First-principles data

At the PBEsol level, corundum-type gallia (ε_biax = +3% in the (0001) plane) (remark: doubtful) shows an energy relative to the unstrained cell of 22.58 meV/atom. At the r2SCAN level, LiCu2F5 (space group Cmcm) (uniaxial strain ε = +2.4% along [001]) shows a magnetic moment of 0.25 μB/atom. At the PBE level, BaHF (barium fluorohydride) (space group F-43m) (remark: doubtful; without LO-TO splitting) shows a highest zone-center phonon of 655 cm-1. According to PBE, Pb2ScNbO6 (space group P4/mmm) (on the lattice of Ca2ScNbO6) (remark: doubtful) has an electron effective mass of 0.44 m_e. According to PBE, LaBiAl2O6 (space group R32) (+3.38% shear, axes [1-100] and [0001]) (remark: doubtful: the cells may differ in a second way, such as a distortion that only some of them made, so their differences needn't come from the stated change) has an electron effective mass of 0.35 m_e. At the PBE level, HoFe3Ge2 (space group P6/mmm) shows a formation energy of -0.36 eV/atom. According to PBE+rVV10L, Zr3HfO8 (space group P4/mmm) has an electron effective mass of 0.84 m_e. At the PBE+D3(BJ) level, TiSSe (space group R3m) (remark: doubtful) shows a density of states within about 0.2 eV of the Fermi level of 0.250 states/eV per atom. At the PBEsol level, RbW2O6 (space group Fm-3m) (-1.5% biaxial strain in the (001) plane) shows a density of states within about 0.2 eV of the Fermi level of 0.141 states/eV per atom, an energy relative to the unstrained cell of 11.81 meV/atom and a mean in-plane stress, positive in tension of -9.777 GPa. At the PBEsol+U level, a sheet of MnFeBr4 (on the lattice of MnFeCl4) shows a computed band gap of 0.00 eV. At the PBE level, CoNiCuAl3 (space group Pm) (ε_biax = -0.75% in the (010) plane) shows a magnetic moment of 0.10 μB/atom. According to MACE-MPA-0+D3(BJ) (machine-learned potential), ferroelectric lithium metatantalate has a volume of 10.6 Å³/atom. In the lab, it shows a volume of 10.56 Å³/atom (diffraction). According to GW (G0W0 from PBE), Mo2SSe3 (space group P3m1) (+4.5% shear, axes [1-100] and [11-20]) has a computed smallest direct gap of 1.601 eV. At the PBEsol level, HfZrO4 (space group P-4m2) (+1.6% biaxial strain in the (001) plane, other dimensions held) shows a computed band gap of 3.94 eV. According to GFN1-xTB (tight binding), B3AlP2As2 (space group R3m) has a volume of 14.5 Å³/atom. At the SCAN level, ZrCu2Cd (space group Fm-3m) shows a density of states within about 0.2 eV of the Fermi level of 0.316 states/eV per atom and a mean Fermi velocity of 6.050 10⁵ m/s. According to HSEsol, Ge2Sc2Te5 (space group P-3m1) has a computed smallest direct gap of 1.151 eV. According to PBEsol, Mo2SbS2 (space group P2_1/m) (ε_biax = -1% in the (001) plane) has a lattice constant a of 6.436 Å, a lattice constant b of 3.123 Å, a lattice constant c of 9.427 Å, a density of 6.886 g/cm³, a mean distance to the nearest neighbour of 2.436 Å and a shortest distance from S to its first shell of neighbours of 2.337 Å. Experiment gives Mo2SbS2 (P21/m) a = 6.509, b = 3.182, c = 9.355 Å (powder X-ray diffraction, on the paper's own axes). According to PBE, NbMoV2S8 (space group Pmmm) (remark: doubtful) has a magnetic moment of 0.11 μB/atom. According to SevenNet-l3i5 (machine-learned potential), Cs2LiGaI6 (space group P4/mmm) has a lowest optical phonon at the zone centre (negative if imaginary) of -78.45 cm⁻¹. According to PBE, Sc2O3 (scandium(III) oxide) (space group R3m) (uniaxial [1-100] strain of +1%, laterally clamped) has a computed band gap of 2.97 eV. Experimentally, unstrained Sc2O3 (Ia-3) has a band gap of 6.3 eV. According to MACE-MPA-0 (machine-learned potential), PbCdTe2 (space group P3m1) has a formation energy of -0.35 eV/atom. At the PBE+D4 level, a sheet of GaN (gallium(III) nitride) shows an electron affinity of 3.07 eV. According to PET-OMat-S (machine-learned potential), TiWSi4 (space group Amm2) has a volume of 14.2 Å³/atom. According to HSE06@PBE, rhombohedral potassium niobium oxide (uniaxial strain ε = +2% along [11-20]) has a computed smallest direct gap of 4.793 eV. At the PBE+D3(BJ) level, α-PbO2-type germanium oxide (space group Pbcn) (remark: doubtful: it includes the strain energy of another functional's geometry) shows a formation energy of -1.66 eV/atom. In the lab, GeO2 (phase not stated) shows a formation enthalpy of -535 kJ/mol. According to EAM (force field), Fe2Co3Ni3 (space group P4mm) (ε_biax = +3% in the (110) plane) has a volume of 11.6 Å³/atom. At the PBEsol level, BeZnSe2 (space group P3m1) shows a lowest optical phonon at the zone centre (negative if imaginary) of 71.28 cm⁻¹. According to PBEsol, Cd3Mg5S8 (space group P3m1) has a computed band gap of 1.73 eV. According to PET-OMat-S (machine-learned potential), In3GaP2As2 (space group Pm) has a volume of 26.6 Å³/atom. According to PBE, a sheet of AlPN2 (+0.8% biaxial strain in its plane) has an energy relative to the unstrained cell of 1.932 meV/atom and a mean in-plane stress, positive in tension of 2.367 N/m. At the r2SCAN+D3(BJ)-ATM level, δ′-LiAl3 (+6.75% shear, axes [001] and [110]) (remark: without LO-TO splitting) shows a highest zone-center phonon of 431 cm-1.